First-principles data

Cs3Cr2I9 (space group R3m, rhombohedral) by DFT-PBE -> volume 44.6 Å³/atom [experimental value: Cs3Cr2I9 (P63/mmc): volume = 40.33 Å³/atom (diffraction)]
Ti2NbNi9 (space group R-3m, rhombohedral) by DFT-r2SCAN -> volume 11.6 Å³/atom
Cu2GaBS4 (space group Pmn2_1, orthorhombic) by DFT-r2SCAN -> volume 16.2 Å³/atom
Tl2HgSnSe4 (space group I-42m, tetragonal) by r²SCAN+rVV10 -> volume 27.9 Å³/atom
LiLa4CoO8 (space group C2/m, monoclinic) by r²SCAN+U -> volume 12.9 Å³/atom
YUSe5 (space group P4_2mc, tetragonal) by DFT-r2SCAN -> volume 23.0 Å³/atom
ReP (space group P2_13, cubic) by DFT-PBE -> volume 14.4 Å³/atom
HfMnCo (space group Imma, orthorhombic) by DFT-r2SCAN -> volume 14.7 Å³/atom